Computed values

With DFT (r2SCAN), we obtain for Y3Ni6Zn5 in Immm, #71 a formation enthalpy of -0.4 eV per atom.

Calculations on Ca2PdGa3 in Imm2, #44 (spin polarization neglected) with DFT (r2SCAN) yield a formation enthalpy of -0.6 eV per atom.

With DFT (r2SCAN), we obtain for La2B2C3 in C2/m, #12 (spin polarization neglected) a formation enthalpy of -0.4 eV per atom.

With DFT (r2SCAN), we obtain for NbAuAl2 in P4/mmm, #123 a formation enthalpy of -0.5 eV per atom.

With DFT (r2SCAN), we obtain for BaAu3Sb in P4/nmm, #129 a formation enthalpy of -0.6 eV per atom.

With r2SCAN+rVV10, we obtain for La4N2Cl in P-3m1, #164 (spin polarization neglected) a formation enthalpy of -1.5 eV per atom.

With DFT (r2SCAN), we obtain for Ni23B6 in Fm-3m, #225 a formation enthalpy of -0.2 eV per atom.

Calculations on tetracalcium phosphate (Ca4O(PO4)2) with DFT (r2SCAN) yield a formation enthalpy of -3.1 eV per atom. In the lab, Ca4O(PO4)2 (P21) shows a formation enthalpy of -4760 kJ/mol.

With r2SCAN+U, we obtain for CaFeO(AsO4) in P2_12_12_1, #19 a formation enthalpy of -2.1 eV per atom.

With DFT (r2SCAN), we obtain for MgBeSi2N4 in I-4 a formation enthalpy of -1.3 eV per atom.

Calculations on HfFeAl5 in P4/mmm, #123 with DFT (r2SCAN) yield a formation enthalpy of -0.3 eV per atom.

With DFT (r2SCAN), we obtain for NaAl3Si3O11 in Cc, #9 a formation enthalpy of -3.1 eV per atom.

With DFT (r2SCAN), we obtain for LaRhIn in P-62m, #189 (spin polarization neglected) a formation enthalpy of -0.8 eV per atom.

Calculations on ErCoB in Pnma, #62 with DFT (r2SCAN) yield a formation enthalpy of -0.4 eV per atom.

With DFT (r2SCAN), we obtain for ZrIn3 in I4/mmm, #139 a formation enthalpy of -0.3 eV per atom.

Calculations on L12 FeNi3 in Pm-3m, #221 with DFT (r2SCAN) yield a formation enthalpy of -0.1 eV per atom.

With DFT (r2SCAN), we obtain for Sc2Fe3Ga4 in Cmc2_1, #36 (spin polarization neglected) a formation enthalpy of -0.1 eV per atom.

With DFT (r2SCAN), we obtain for Pt5AgSi in P4/mmm a formation enthalpy of -0.3 eV per atom.

With DFT (r2SCAN), we obtain for Heusler MgNi2Sn a formation enthalpy of -0.2 eV per atom.

Calculations on C36 ZrFe2 in P6_3/mmc, #194 with DFT (r2SCAN) yield a formation enthalpy of -0.2 eV per atom. Experimentally, ZrFe2 (Fd-3m) has a formation enthalpy of -75 kJ/mol, or -0.2591 eV/atom (298.15 K, value recommended from a review of earlier thermodynamic measurements).

Calculations on RuSn in P213 with DFT (r2SCAN) yield a formation enthalpy of 0.0 eV per atom.

With DFT (r2SCAN), we obtain for Y3Pt2Ga9 in Immm a formation enthalpy of -0.8 eV per atom.

Calculations on AgMgPO4 in Cmcm, #63 with DFT (r2SCAN) yield a formation enthalpy of -2.2 eV per atom.

With revTPSS, we obtain for FeAl in P4/mmm, #123 a formation enthalpy of -0.3 eV per atom. When FeAl (B2, Pm-3m) is measured, the formation enthalpy is -50 kJ/mol.

With DFT (r2SCAN), we obtain for Zr8Co2N in C2/m a formation enthalpy of -0.5 eV per atom.

With DFT (r2SCAN), we obtain for Mg2O(SO4) in C2/m a formation enthalpy of -2.3 eV per atom.

Calculations on Sr3Ta2O8 in C2/m (no spin) with hybrid DFT (HSE06) yield a formation enthalpy of -3.0 eV per atom.

With DFT (r2SCAN), we obtain for Sr3GaN3 in P6_3/m, #176 a formation enthalpy of -0.8 eV per atom.

Calculations on Sr2Pb2CuFeO6 in Pnc2, #30 with r2SCAN+U yield a formation enthalpy of -1.9 eV per atom.

Calculations on Ga2Se5 in C2 with vdW-DF3-opt2 yield a formation enthalpy of -0.4 eV per atom.

Calculations on zinc-blende CdTe in F-43m (no spin) with r2SCAN+rVV10 yield a formation enthalpy of -0.5 eV per atom. Experiment gives CdTe (F-43m) a formation enthalpy of -102 kJ/mol (298 K).

Calculations on Cd2SnO4 in Pbam with DFT (r2SCAN) yield a formation enthalpy of -1.5 eV per atom.